DFT results

LDA predicts that TiPdPb [F-43m] has a bulk modulus of 132 GPa. MS2 predicts that Cu7Ge [Fm-3m] (+0.75% shear strain between [110] and [001]) has a density of states within about 0.2 eV of the Fermi level of 0.271 states/eV per atom, an energy relative to the unstrained cell of 0.201 meV/atom and a shear stress of 0.677 GPa. B1WC gives TiRuAl2 [F-43m] (at 8 GPa) a theoretical band gap of 1.27 eV. PBEsol predicts that AuCuZn<sub>4</sub> [C2/m] has a longitudinal speed of sound in a polycrystal of 4.002 km/s, a transverse speed of sound in a polycrystal of 1.739 km/s and an elastic Debye temperature of 243.5 K. r²SCAN+SOC gives TaSiP [P4/nmm] an energy of formation of -0.65 eV/atom. PBEsol gives NbMoSi<sub>2</sub> [P3m1] (on the lattice of NbMoAs2) a mean distance to the nearest neighbour of 2.550 Å and a mean distance from the Si site to its 6 nearest neighbours of 2.573 Å. r²SCAN+D4 gives Al<sub>3</sub>BN<sub>4</sub> [P-43m] (at 1.5 GPa) a static permittivity of 9.5. Hartree-Fock predicts that LiFeTi<sub>2</sub>O<sub>6</sub> [R3] (remark: not the ground state; without LO-TO splitting) has a top optical phonon of 815 cm-1. SOGGA11 gives IrCoCuAl [F-43m] a bulk modulus of 186 GPa. rVV10 gives ScZrSnC [P6<sub>3</sub>mc] a density of states within about 0.2 eV of the Fermi level of 0.284 states/eV per atom. rVV10 predicts that NbWO<sub>4</sub> [P2/m] has a volume of 12.4 Å³/atom. MACE-MPA-0 (machine-learned potential) gives Ag<sub>2</sub>ZnSiS<sub>2</sub>Te<sub>2</sub> [Fmm2] a volume of 25.9 Å³/atom. r²SCAN+rVV10 gives tungsten(IV) telluride [R3m] (remark: doubtful) a lattice thermal conductivity along the c axis at 300 K of 1.752 W/(m K). PBEsol gives CdZn<sub>4</sub>Se<sub>5</sub> [R3m] (-1.5% biaxial strain in the (0001) plane) a lowest optical phonon at the zone centre (negative if imaginary) of 29.65 cm⁻¹. r2SCAN gives Nb<sub>3</sub>Ru<sub>4</sub>Mo [P4/mmm] a density of 10.39 g/cm³, a mean distance to the nearest neighbour of 2.711 Å, a lattice constant a of 3.249 Å, a lattice constant c of 11.79 Å and a mean distance from the Ru site to its first shell of neighbours of 2.839 Å. SevenNet-0 (machine-learned potential) predicts that Au<sub>3</sub>SF<sub>2</sub> [Immm] has a volume of 17.8 Å³/atom. HSE06 gives AlBSb2 [P-4m2] (remark: without LO-TO splitting) a top optical phonon of 552 cm-1. MACE-MPA-0 (machine-learned potential) gives YPb2 [P21/m] a highest zone-centre vibration of the computed cell of 133.9 cm⁻¹. r²SCAN+rVV10 predicts that WVSe2Te2 [P3m1] (remark: without LO-TO splitting) has a top optical phonon of 334 cm-1. SevenNet-0 (machine-learned potential) predicts that BaTiAs<sub>2</sub> [P6<sub>3</sub>/mmc] (+3.6% biaxial strain in the (0001) plane) has a volume of 26.7 Å³/atom. PBEsol predicts that Nb<sub>5</sub>Ni [Cmmm] (+2% biaxial strain in the (001) plane) has a volume of 16.7 Å³/atom. Experiment gives unstrained Nb5Ni (Fd-3m) a volume of 16.44 Å³/atom (diffraction). MS2 predicts that silver diphosphide [P2<sub>1</sub>/c] (+1% biaxial strain in the (100) plane) has a theoretical smallest direct gap of 1.008 eV. PBEsol gives Hf3V3C5N [P4/mmm] (remark: doubtful) a spin polarisation near the Fermi level of 4.31 %. HSE06 gives SrPdSb [P-6m2] (+1% uniaxial strain along [1-100]) (remark: without LO-TO splitting) a top optical phonon of 196 cm-1.